Simulation summary

crystal, symmetry, system, expt., method, calculated band gap Eg [eV]
K₂Sn₄SeS₇, P1, "+3% biaxial strain in the (010) plane, other dimensions held", -, DFT-HSE06, 2.52
KAg₂PCl₆, R3, +3% biaxial strain in the (0001) plane, -, DFT-HSE06, 3.91
Au₂Pt₇, P-31m, -, -, DFT-HSE06, 0.00
PtNi₂Al₃, P4/mmm, -, -, LAK, 0.00
PdO₂F₂, P-1, at 0.5 GPa, -, DD-RSH-CAM, 3.26
AlGa₂N₃, Cmc2₁, -4.5% uniaxial strain along [001], "AlGa2N3 (alloy, P63mc): band gap 4.09 eV (film, photoluminescence peak)", HSE06@PBE, 4.01
Fe5Co6Ga, Immm, -, -, DFT-HSE06, 0.00
Sr₂Zn₃GaSn₄, P-4m2, -, -, DFT-PBEsol, 0.00
Cr₂FePt₉, P4/mmm, -, -, DFT-PBEsol, 0.00
MgIrLi₂, I4/mmm, -, -, AM05, 0.00
YGaGe, P6₃/mmc, -, -, sX-LDA, 0.00
Lu2Pd5B4, Fmmm, -, -, HSEsol+SOC, 0.00
Cu₃Al₂InSe₆, C2, -, -, HSE06+D3, 1.62
NbVB6, Cm, on the lattice of MnVB6, -, DFT-HSE06, 0.00
In₆GaAs₇, R3, -, -, r²SCAN0, 1.34
As₂O₃, R3m, -2% uniaxial strain along [1-100], unstrained As2O3 (phase not stated): band gap 4.0 eV, HSE06+D3, 4.69